Simulation summary

formula & symmetry & theory & result & lab value \\
\hline
PdIr2S4 & Pnma & HSE & calculated bandgap energy 1.22 eV & - \\
Na2MnHf2Se6 & C2/m & r²SCAN+rVV10 & EFG Vzz (Na) -0.21 ×10²¹ V/m²; electric field gradient asymmetry η at the sodium nucleus 0.32; modulus of the sodium nuclear quadrupole coupling e²Qq/h 0.533 MHz; highest Na NQR frequency 0.271 MHz; EFG Vzz (Mn) -0.76 ×10²¹ V/m²; electric field gradient asymmetry η at the manganese nucleus 0.23 & - \\
Y2AgIn & P4/mmm & r²SCAN & bare Drude plasma energy 3.77 eV; smallest eigenvalue of the unscreened plasma frequency tensor 3.66 eV; lowest bulk plasmon energy 11.86 eV; plasmonic figure of merit −ε′/ε″ at 633 nm 0.13; total solar absorptance of an opaque surface 46 %; visible light transmittance of a 10 nm film 29 % & - \\
Ca2LaRhPt2Pb3 & Amm2 & r²SCAN & number of 5d electrons per platinum atom in filled states 9.2; occupied Pt 5d band center relative to the Fermi level -3.03 eV; number of 6s electrons per lead atom in filled states 1.6; occupied Pb 6s band center relative to the Fermi level -8.88 eV; number of 6p electrons per lead atom in filled states 2.9; occupied Pb 6p band center relative to the Fermi level -2.59 eV & - \\
BaAuBi & P6_3/mmc & r²SCAN+rVV10 & maximum ρλ over the transport axes 818 ×10⁻¹⁶ Ω m² & - \\
Fe4NiPd2Pt2 & C2/m & HSE & calculated bandgap energy 0.00 eV & - \\
RuPd3Pt12 & P4/mmm & r²SCAN & magnetic polarization J 0.26 T; spin polarization P at the Fermi energy -10 % & - \\
Mg2Ru2Si & P4/mbm & r²SCAN & EFG Vzz (Mg) 2.32 ×10²¹ V/m²; electric field gradient asymmetry η at the magnesium nucleus 0.72; modulus of the magnesium nuclear quadrupole coupling e²Qq/h 11.2 MHz; highest Mg NQR frequency 3.09 MHz; EFG Vzz (Ru) -5.03 ×10²¹ V/m²; electric field gradient asymmetry η at the ruthenium nucleus 0.55 & - \\
Sc2MgIr4Ga & P4/mmm & r²SCAN & number of 3d electrons per scandium atom in filled states 1.9; occupied Sc 3d band center relative to the Fermi level -2.70 eV; number of 5d electrons per iridium atom in filled states 8.2; occupied Ir 5d band center relative to the Fermi level -2.51 eV; number of 4s electrons per gallium atom in filled states 1.2; occupied Ga 4s band center relative to the Fermi level -7.30 eV & - \\
NaHg5 & Cmmm & r²SCAN & EFG Vzz (Na) -0.22 ×10²¹ V/m²; electric field gradient asymmetry η at the sodium nucleus 0.55; modulus of the sodium nuclear quadrupole coupling e²Qq/h 0.555 MHz; highest Na NQR frequency 0.291 MHz & - \\
Hf3Mn4P4 & Immm & r²SCAN & max. atomic-sphere spin moment ms 2.51 μ_B; average spin splitting in the highest 1 eV of occupied states 0.080 eV; mean spin-splitting energy over the first 1 eV of the unoccupied bands 0.093 eV; energy difference E_non-AM − EAM between the most stable non-altermagnetic and altermagnetic orders 10 meV per magnetic atom & - \\
TiCo3B2 & P6/mmm & r²SCAN & interband ε2 at 0.5 eV 72; interband ε2 at 0.75 eV 46; interband ε2 at 1 eV 29; interband ε2 at 1.25 eV 32; interband ε2 at 1.5 eV 33; interband ε2 at 2 eV 22 & - \\
TlV4O8 & Cm & r²SCAN+SOC & magnetocrystalline anisotropy constant 0.039 MJ/m³; E_MCA 0.0091 meV per magnetic atom; magnetization due to electron spin 0.39 T & - \\
Na2CoSi4O10 & P-1 & r²SCAN+U & bulk/shear modulus ratio 1.51; speed of longitudinal sound waves 5.99 km/s; shear-wave speed cs 3.55 km/s; mean acoustic wave velocity 3.93 km/s; Debye characteristic temperature 501 K; amorphous limit of the lattice thermal conductivity 1.3 W m⁻¹ K⁻¹ & - \\
Ca2V2O7 & P-1 & GW (G₀W₀@r²SCAN) & calculated bandgap energy 5.17 eV & band gap = 2.67 eV (powder, UV-visible absorption edge) \\
FrH2I & Pmmn & r²SCAN+rVV10 & b-axis hole effective mass 1.6 m₀; a-axis hole effective mass 2.1 m₀; mh* along c 3.2 m₀ & - \\